First-principles data

We ran DFT-r2SCAN on KSc<sub>5</sub>Ir<sub>4</sub>Ag<sub>2</sub> (space group P4/mmm) and found that its calculated E<sub>gap</sub> is 0.00 eV.
We ran an optimally tuned hybrid with spin-orbit coupling on Ag3TaTe3Se (space group Pmn21) and found that its calculated E<sub>gap</sub> is 1.28 eV.
When Al<sub>2</sub>O<sub>3</sub> (space group Pbcn) is calculated with DD-r2SCANH, the calculated E<sub>gap</sub> is 9.45 eV. Measurements on Al2O3 (R-3c) find a band gap of 9.0 eV.
When SrAl<sub>2</sub>ThO<sub>6</sub> (space group P4/mmm) is calculated with DD-RSH-CAM with spin-orbit coupling, the calculated E<sub>gap</sub> is 6.55 eV.
We ran HSE06+D3 on Sr<sub>19</sub>In<sub>2</sub>Sn<sub>19</sub>O<sub>40</sub> (space group C2) and found that its calculated E<sub>gap</sub> is 0.42 eV.
When CsCl-type RbI is calculated with DFT-HSE06, the calculated E<sub>gap</sub> is 4.56 eV. Experimentally, RbI (rocksalt, Fm-3m) has a band gap of 6.1 eV.
We ran DFT-HSE06 on Na<sub>3</sub>InGa<sub>2</sub>O<sub>6</sub> (space group C2/m) and found that its calculated E<sub>gap</sub> is 4.45 eV.
When Li<sub>3</sub>Ga<sub>7</sub>Ge<sub>6</sub>N<sub>16</sub> (space group P6<sub>3</sub>) is calculated with DFT-r2SCAN, the calculated E<sub>gap</sub> is 2.70 eV.
We ran DFT-r2SCAN on TiNi<sub>3</sub>Cu (space group P-3m1) and found that its calculated E<sub>gap</sub> is 0.00 eV.
We ran DD-RSH-CAM with spin-orbit coupling on Ca4BiO6 (space group R3) and found that its calculated E<sub>gap</sub> is 2.73 eV.
We ran DFT-HSE06 on PbHfO<sub>4</sub> (space group P2/c) and found that its calculated E<sub>gap</sub> is 3.12 eV.
We ran DFT-r2SCAN on Sc6Ta2C7 (space group P4332) and found that its calculated E<sub>gap</sub> is 0.00 eV.
When Fe<sub>3</sub>Co<sub>4</sub>Zn (space group Im-3m) is calculated with DFT-r2SCAN, the calculated E<sub>gap</sub> is 0.00 eV.
We ran DFT-r2SCAN on NaGaTe2 (space group I4/mcm) and found that its calculated E<sub>gap</sub> is 0.56 eV.
We ran DFT-HSE06 on SiB38N37 (space group P3) and found that its calculated E<sub>gap</sub> is 1.99 eV.
When CdPtO<sub>2</sub>(OH)<sub>2</sub> (space group C2/c) is calculated with DFT-HSE06, the calculated E<sub>gap</sub> is 3.78 eV.